* fergusonite yttrium niobate (C2/c, monoclinic), uniaxial strain ∥ [100]: -0.8%: GGA-PBE theoretical smallest direct gap 3.723 eV [measured: unstrained YNbO4 (monoclinic fergusonite, C2/c): band gap = 4.55 eV (powder, UV-vis diffuse reflectance)]